crystal & space group & system & theory & remark & compression modulus [GPa] & experiment \\
\hline
SbI & P63/mmc, no. 194 & - & DFT (PBEsol) & - & 48 & - \\
CaCN2 & R-3m, no. 166 & - & BLYP & - & 69 & - \\
HgMgS2 & P3m1, no. 156 & - & DFT (PBEsol) & - & 58 & - \\
Al3PSb2 & P3m1, no. 156 & - & PET-OMAD-S (machine-learned potential) & - & 59 & - \\
dolomite CaMgC2O6 & R-3, no. 148 & - & PET-OMAD-S (machine-learned potential) & - & 93 & bulk modulus 90.7 GPa (dolomite, ordered, powder, 298 K, high-pressure synchrotron X-ray diffraction) \\
MgSiO3 ilmenite & - & P = 6 GPa & PET-OMAD-S (machine-learned potential) & - & 225 & MgSiO3 (ilmenite structure, R-3) at ambient pressure: bulk modulus 212 GPa (298 K, adiabatic) \\
ZrNbSi2 & R-3m, no. 166 & - & SevenNet-0 (machine-learned potential) & doubtful: it relaxed to a cell whose proportions differ from the given one's by over 8% & 143 & - \\
ScAl2N3 & I-4m2, no. 119 & ε_[110] = -0.5%, uniaxial & DFT (PBEsol) & - & 180 & - \\
rock salt ZnSe & - & - & DFT (PBEsol) & - & 83 & ZnSe (zincblende, F-43m): bulk modulus 62 GPa (ultrasonic) \\
TiOs & Pm-3m, no. 221 & fixed HfOs cell & AM05 & - & 129 & - \\
MgCdTe2 & Cm & - & DFT (PBEsol) & - & 39 & - \\
cubic AlSb & - & - & DFT (PBEsol) & - & 54 & bulk modulus 58 GPa (zincblende) \\
L12 ScAl3 & Pm-3m, no. 221 & - & DFT (PBEsol) & - & 92 & bulk modulus 91.5 GPa (L12 ordered cubic, 298 K) \\
TiCuAl & I4mm, no. 107 & - & PET-OMat-S (machine-learned potential) & - & 123 & - \\
TiNbC & R3m, no. 160 & - & DFT (PBEsol) & - & 184 & - \\
HgZn2S2Te & P3m1 & - & PET-OMAD-S (machine-learned potential) & - & 59 & - \\
Hf2MgB6 & R-3m, no. 166 & - & DFT (PBEsol) & - & 226 & - \\
TiWIrAl & F-43m, no. 216 & - & DFT (PBEsol) & - & 226 & - \\
HfSnTe4 & I-4, no. 82 & - & PET-OMAD-S (machine-learned potential) & - & 14 & - \\
L12 ScPt3 & Pm-3m, no. 221 & - & DFT (PBEsol) & - & 228 & - \\
Pb2CdS3 & P-3m1, no. 164 & - & DFT (PBEsol) & - & 67 & - \\
Cr3Ga & Pm-3n, no. 223 & - & DFT (PBEsol) & - & 241 & - \\
chalcopyrite LiGaTe2 & - & - & DFT (PBEsol) & - & 30 & - \\
SrCd2Ga2 & I4/mmm & - & DFT (PBEsol) & - & 54 & - \\